InAlNSb in R3m / PBE / DOS near E_F (about ±0.2 eV): 0.225 states/eV per atom
AuCu3-type YIn3 in Pm-3m, +0.5% biaxial strain in the (001) plane / PBEsol / DOS near E_F (about ±0.2 eV): 0.443 states/eV per atom / average electron speed at the Fermi level: 7.263 10⁵ m/s / Drude ħω_p (rms average over x, y and z): 6.403 eV / ħω_p,ab: 6.318 eV / ħω_p,c: 6.570 eV / direction-averaged ρλ: 10.97 10⁻¹⁶ Ω m²
PtSb in P63/mmc, on the lattice of NiSb / PBEsol / DOS near E_F (about ±0.2 eV): 0.306 states/eV per atom / average electron speed at the Fermi level: 9.300 10⁵ m/s / Drude ħω_p (rms average over x, y and z): 7.107 eV / ħω_p,ab: 7.188 eV / ħω_p,c: 6.942 eV / direction-averaged ρλ: 10.52 10⁻¹⁶ Ω m²
Au5Pd in R32 / r²SCAN+D3(BJ)-ATM+SOC / DOS near E_F (about ±0.2 eV): 0.304 states/eV per atom
TiNbC in R3m / PBEsol / DOS near E_F (about ±0.2 eV): 0.732 states/eV per atom / average electron speed at the Fermi level: 3.335 10⁵ m/s / G_Hill: 32.56 GPa / aggregate Young's modulus Y (VRH): 92.23 GPa / elastic stiffness coefficient c11: 329.9 GPa / elastic stiffness coefficient c12: 134.8 GPa
TiTaN in P3m1, on the lattice of TiWN / PBEsol / DOS near E_F (about ±0.2 eV): 0.251 states/eV per atom / average electron speed at the Fermi level: 4.031 10⁵ m/s / Drude ħω_p (rms average over x, y and z): 3.323 eV / ħω_p,ab: 3.090 eV / ħω_p,c: 3.744 eV / direction-averaged ρλ: 21.52 10⁻¹⁶ Ω m²
Na in Im-3m, +1% biaxial strain in the (110) plane / r²SCAN / DOS near E_F (about ±0.2 eV): 0.443 states/eV per atom / average electron speed at the Fermi level: 11.20 10⁵ m/s / Drude ħω_p (rms average over x, y and z): 6.080 eV / direction-averaged ρλ: 14.43 10⁻¹⁶ Ω m² / E_strained − E_unstrained: 0.065 meV/atom / mean in-plane stress (negative in compression): 0.081 GPa; vs observed: unstrained Na (Im-3m): plasma energy = 5.7 eV (by fitting optical data)
Ta2HfC3 in I4/mmm / r²SCAN / DOS near E_F (about ±0.2 eV): 0.275 states/eV per atom / G_Hill: 224.4 GPa / aggregate Young's modulus Y (VRH): 541.5 GPa / elastic stiffness coefficient c11: 584.5 GPa / elastic stiffness coefficient c12: 203.9 GPa / elastic stiffness coefficient c13: 128.5 GPa
SrZn2Sb2 in P-3m1 / PBE (remark: doubtful) / DOS near E_F (about ±0.2 eV): 0.042 states/eV per atom
B1 CdO, at 4 GPa / PBE (remark: doubtful) / DOS near E_F (about ±0.2 eV): 0.041 states/eV per atom
TiNbCN in Pmm2 / PBE / DOS near E_F (about ±0.2 eV): 0.798 states/eV per atom / average electron speed at the Fermi level: 2.486 10⁵ m/s
D022-TiGa3 in I4/mmm / LDA / DOS near E_F (about ±0.2 eV): 0.361 states/eV per atom / average electron speed at the Fermi level: 5.487 10⁵ m/s
TaSb2 in C2/m / PBEsol / DOS near E_F (about ±0.2 eV): 0.139 states/eV per atom / G_Hill: 79.38 GPa / aggregate Young's modulus Y (VRH): 193.2 GPa / isotropic Poisson ratio (VRH): 0.217 / longitudinal wave speed c_L in a polycrystal: 4.550 km/s / transverse sound velocity v_t of the polycrystalline aggregate: 2.736 km/s
Pt3Cu in P-6m2 / PBEsol / DOS near E_F (about ±0.2 eV): 1.102 states/eV per atom / average electron speed at the Fermi level: 4.344 10⁵ m/s / Drude ħω_p (rms average over x, y and z): 7.415 eV / ħω_p,ab: 8.138 eV / ħω_p,c: 5.701 eV / direction-averaged ρλ: 5.507 10⁻¹⁶ Ω m²
AgAu in P3m1 / PBEsol / DOS near E_F (about ±0.2 eV): 0.275 states/eV per atom / Drude ħω_p (rms average over x, y and z): 8.441 eV / ħω_p,ab: 8.873 eV / ħω_p,c: 7.503 eV / direction-averaged ρλ: 8.998 10⁻¹⁶ Ω m² / product of resistivity and electron mean free path in the ab plane: 8.066 10⁻¹⁶ Ω m²; vs observed: Au0.5Ag0.5 (alloy, Fm-3m): plasma energy = 9.02 eV (film, Drude term of a Drude plus two-critical-point model)
LaAl2Ge2 in P-3m1, -1% uniaxial strain along [0001] / PBEsol / DOS near E_F (about ±0.2 eV): 0.363 states/eV per atom / Drude ħω_p (rms average over x, y and z): 4.405 eV / ħω_p,ab: 5.206 eV / ħω_p,c: 2.005 eV / direction-averaged ρλ: 17.77 10⁻¹⁶ Ω m² / product of resistivity and electron mean free path in the ab plane: 13.07 10⁻¹⁶ Ω m²